Q: What does EAM (force field) give for AgCu2Al [Imm2]?
A: The Hill-averaged shear modulus GH is 32.58 GPa, the VRH Young's modulus is 89.40 GPa, the νH is 0.372, the speed of sound (longitudinal, polycrystalline) is 4.652 km/s, the S-wave velocity of the polycrystalline material is 2.100 km/s and the Debye temperature from elastic constants is 287.7 K.

Task: estimate the PET-OMat-S (machine-learned potential) result for Zr6NiZn [Pm-3].
Answer: Hill-averaged shear modulus GH 24.94 GPa, VRH Young's modulus 68.76 GPa, elastic stiffness c11 166.3 GPa, elastic stiffness c12 58.16 GPa and elastic stiffness c44 13.98 GPa

Q: What does MACE-MPA-0 (machine-learned potential) give for HfWO5 [Pmn2_1]?
A: The Hill-averaged shear modulus GH is 66.93 GPa, the VRH Young's modulus is 177.8 GPa, the νH is 0.329, the speed of sound (longitudinal, polycrystalline) is 6.066 km/s, the S-wave velocity of the polycrystalline material is 3.066 km/s and the Debye temperature from elastic constants is 417.4 K.

Task: estimate the DFT-PBE result for Fe2Co4InSb [R-3m].
Answer: Hill-averaged shear modulus GH 56.63 GPa, VRH Young's modulus 151.6 GPa, elastic stiffness c11 250.2 GPa, elastic stiffness c12 116.3 GPa, elastic stiffness c13 98.53 GPa and elastic stiffness c33 276.1 GPa

Q: What does GFN1-xTB (tight binding) give for Ge7C5 [R3]?
A: The Hill-averaged shear modulus GH is 73.20 GPa, the VRH Young's modulus is 182.9 GPa, the elastic stiffness c11 is 233.0 GPa, the elastic stiffness c12 is 72.95 GPa, the elastic stiffness c13 is 48.47 GPa and the elastic stiffness c33 is 288.9 GPa.

Q: What does MACE-MPA-0 (machine-learned potential) give for In4NAsSb2 [R3m]?
A: The Hill-averaged shear modulus GH is 6.44 GPa, the VRH Young's modulus is 18.49 GPa, the elastic stiffness c11 is 56.46 GPa, the elastic stiffness c12 is 51.40 GPa, the elastic stiffness c13 is 32.75 GPa and the elastic stiffness c33 is 78.98 GPa.

Task: estimate the PET-OMat-S (machine-learned potential) result for cubic perovskite lead hafnate.
Answer: Hill-averaged shear modulus GH 87.43 GPa, VRH Young's modulus 223.1 GPa, elastic stiffness c11 321.0 GPa, elastic stiffness c12 88.57 GPa, elastic stiffness c44 72.16 GPa and νH 0.276

Q: What does MACE-MPA-0 (machine-learned potential) give for ordered Cs0.5Li0.5Ta0.5Nb0.5O3 [R3m]?
A: The Hill-averaged shear modulus GH is 25.13 GPa, the VRH Young's modulus is 68.83 GPa, the νH is 0.370, the speed of sound (longitudinal, polycrystalline) is 4.508 km/s, the S-wave velocity of the polycrystalline material is 2.050 km/s and the Debye temperature from elastic constants is 284.4 K.

Task: estimate the PET-OMAD-S (machine-learned potential) result for AgCuSn [I4/mmm].
Answer: Hill-averaged shear modulus GH 9.87 GPa, VRH Young's modulus 28.53 GPa, elastic stiffness c11 116.3 GPa, elastic stiffness c12 61.06 GPa, elastic stiffness c13 73.21 GPa and elastic stiffness c33 154.4 GPa

Q: What does PET-OMat-S (machine-learned potential) give for CaCdPCl [Pmm2]?
A: The Hill-averaged shear modulus GH is 22.34 GPa, the VRH Young's modulus is 56.32 GPa, the νH is 0.261, the speed of sound (longitudinal, polycrystalline) is 4.295 km/s, the S-wave velocity of the polycrystalline material is 2.444 km/s and the Debye temperature from elastic constants is 279.2 K.

Q: What does optB88-vdW give for ordered Si0.5Ge0.5 [P3m1]?
A: The Hill-averaged shear modulus GH is 55.56 GPa, the VRH Young's modulus is 132.1 GPa, the elastic stiffness c11 is 152.3 GPa, the elastic stiffness c12 is 34.94 GPa and the elastic stiffness c13 is 25.94 GPa.

Q: What does SevenNet-l3i5 (machine-learned potential) give for Co2PtNi [P4/mmm]?
A: The Hill-averaged shear modulus GH is 95.91 GPa, the VRH Young's modulus is 252.1 GPa, the elastic stiffness c11 is 292.3 GPa, the elastic stiffness c12 is 197.9 GPa, the elastic stiffness c13 is 176.1 GPa and the elastic stiffness c33 is 353.1 GPa.

Q: What does DFT-PBE give for TlBiTe2 [R-3m]?
A: The Hill-averaged shear modulus GH is 17.18 GPa, the VRH Young's modulus is 42.88 GPa, the elastic stiffness c11 is 56.81 GPa, the elastic stiffness c12 is 14.35 GPa and the elastic stiffness c13 is 19.89 GPa.

Task: estimate the PET-MAD-S 1.6 (machine-learned potential) result for ScIn2YN4 [P3m1].
Answer: Hill-averaged shear modulus GH 38.85 GPa, VRH Young's modulus 104.8 GPa, elastic stiffness c11 204.4 GPa, elastic stiffness c12 113.4 GPa, elastic stiffness c13 102.7 GPa and elastic stiffness c33 103.2 GPa

Task: estimate the Stillinger-Weber (force field) result for ordered HgS0.2Te0.8 [R3m].
Answer: Hill-averaged shear modulus GH 15.63 GPa, VRH Young's modulus 42.17 GPa, elastic stiffness c11 69.89 GPa, elastic stiffness c12 36.76 GPa, elastic stiffness c13 33.34 GPa and elastic stiffness c33 71.68 GPa

Q: What does PET-OMat-S (machine-learned potential) give for Cs2AuInI6 [P4/mmm]?
A: The Hill-averaged shear modulus GH is 7.66 GPa, the VRH Young's modulus is 20.13 GPa, the elastic stiffness c11 is 35.11 GPa, the elastic stiffness c12 is 11.43 GPa, the elastic stiffness c13 is 11.21 GPa and the elastic stiffness c33 is 25.82 GPa.

Q: What does PET-OMat-S (machine-learned potential) give for HgMg2SeTe2 [I-4m2]?
A: The Hill-averaged shear modulus GH is 14.06 GPa, the VRH Young's modulus is 37.43 GPa, the elastic stiffness c11 is 59.89 GPa, the elastic stiffness c12 is 21.53 GPa, the elastic stiffness c13 is 31.40 GPa and the elastic stiffness c33 is 44.62 GPa.

Task: estimate the MACE-MPA-0 (machine-learned potential) result for YSc2Ga2N5 [R-3m].
Answer: Hill-averaged shear modulus GH 82.50 GPa, VRH Young's modulus 215.0 GPa, elastic stiffness c11 331.8 GPa, elastic stiffness c12 129.9 GPa, elastic stiffness c13 91.28 GPa and elastic stiffness c33 351.0 GPa

Q: What does PET-OMat-S (machine-learned potential) give for ordered In0.2Ga0.6Al0.2P [R3m]?
A: The Hill-averaged shear modulus GH is 43.55 GPa, the VRH Young's modulus is 108.9 GPa, the νH is 0.250, the empirical-model Hv is 6.576 GPa, the speed of sound (longitudinal, polycrystalline) is 5.841 km/s and the S-wave velocity of the polycrystalline material is 3.372 km/s.

Q: What does MACE-MPA-0 (machine-learned potential) give for Sn2PbSi5 [Cm] (on the lattice of Sn2GeSi5)?
A: The Hill-averaged shear modulus GH is 18.33 GPa and the VRH Young's modulus is 50.61 GPa.

Q: What does DFT-PBE give for TaTiSi2 [Cmmm]?
A: The Hill-averaged shear modulus GH is 72.96 GPa and the VRH Young's modulus is 188.8 GPa.

Task: estimate the SevenNet-0 (machine-learned potential) result for ordered Sc0.5Ga0.5N [R-3m].
Answer: Hill-averaged shear modulus GH 89.38 GPa, VRH Young's modulus 234.3 GPa, elastic stiffness c11 354.5 GPa, elastic stiffness c12 153.1 GPa, elastic stiffness c13 114.7 GPa and elastic stiffness c33 384.7 GPa

Q: What does PET-OMAD-S (machine-learned potential) give for calcium bromide [Pnnm] (on the lattice of CaCl2)?
A: The Hill-averaged shear modulus GH is 7.49 GPa, the VRH Young's modulus is 21.34 GPa, the νH is 0.424, the speed of sound (longitudinal, polycrystalline) is 3.764 km/s, the S-wave velocity of the polycrystalline material is 1.369 km/s and the Debye temperature from elastic constants is 153.0 K.

Q: What does PET-MAD-S 1.6 (machine-learned potential) give for AlNb3 [Fm-3m]?
A: The Hill-averaged shear modulus GH is 23.22 GPa, the VRH Young's modulus is 66.05 GPa, the elastic stiffness c11 is 152.1 GPa, the elastic stiffness c12 is 136.0 GPa, the elastic stiffness c44 is 45.60 GPa and the νH is 0.422.

Q: What does MACE-MPA-0 (machine-learned potential) give for Ag5BiS4Cl2 [Amm2]?
A: The Hill-averaged shear modulus GH is 6.21 GPa, the VRH Young's modulus is 17.55 GPa, the νH is 0.413, the speed of sound (longitudinal, polycrystalline) is 2.817 km/s, the S-wave velocity of the polycrystalline material is 1.087 km/s and the Debye temperature from elastic constants is 125.6 K.

Q: What does DFT-PBEsol give for RuOS [Pmn2_1]?
A: The Hill-averaged shear modulus GH is 111.0 GPa, the VRH Young's modulus is 284.8 GPa, the νH is 0.283, the speed of sound (longitudinal, polycrystalline) is 7.286 km/s and the S-wave velocity of the polycrystalline material is 4.006 km/s.

Q: What does GFN1-xTB (tight binding) give for In3P2As [I-4m2]?
A: The Hill-averaged shear modulus GH is 20.86 GPa, the VRH Young's modulus is 56.30 GPa, the elastic stiffness c11 is 95.58 GPa, the elastic stiffness c12 is 38.89 GPa, the elastic stiffness c13 is 52.63 GPa and the elastic stiffness c33 is 81.74 GPa.

Q: What does MEAM (force field) give for Fe4CoNi3 [P4mm]?
A: The Hill-averaged shear modulus GH is 58.98 GPa, the VRH Young's modulus is 159.7 GPa, the elastic stiffness c11 is 318.2 GPa, the elastic stiffness c12 is 84.26 GPa, the elastic stiffness c13 is 146.1 GPa and the elastic stiffness c33 is 244.2 GPa.

Task: estimate the MACE-MPA-0 (machine-learned potential) result for TiCo3O6 [R3].
Answer: Hill-averaged shear modulus GH 51.84 GPa, VRH Young's modulus 139.3 GPa, elastic stiffness c11 229.9 GPa, elastic stiffness c12 123.7 GPa, elastic stiffness c13 103.0 GPa and elastic stiffness c33 219.8 GPa

Task: estimate the PET-OMat-S (machine-learned potential) result for InB4N4P [R3m].
Answer: Hill-averaged shear modulus GH 43.21 GPa, VRH Young's modulus 121.1 GPa, elastic stiffness c11 403.4 GPa, elastic stiffness c12 105.2 GPa, elastic stiffness c13 150.9 GPa and elastic stiffness c33 251.8 GPa

Task: estimate the MACE-MPA-0 (machine-learned potential) result for ZnAg7 [Pmm2].
Answer: Hill-averaged shear modulus GH 23.58 GPa and VRH Young's modulus 64.30 GPa

Q: What does DFT-PBE give for cesium lead trichloride [Pm-3m] (on the lattice of CsHgCl3)?
A: The Hill-averaged shear modulus GH is 13.14 GPa, the VRH Young's modulus is 36.00 GPa, the elastic stiffness c11 is 103.6 GPa, the elastic stiffness c12 is 17.58 GPa and the elastic stiffness c44 is 4.19 GPa.
Experimentally, unstrained CsPbCl3 (Pm-3m) has a C44 of 5.04 GPa (by ultrasound). Experimentally, unstrained CsPbCl3 (cubic perovskite, Pm-3m) has a shear modulus of 5.67 GPa (single crystal, 323 K, isotropic Hill average from single-crystal elastic constants, ultrasonic pulse).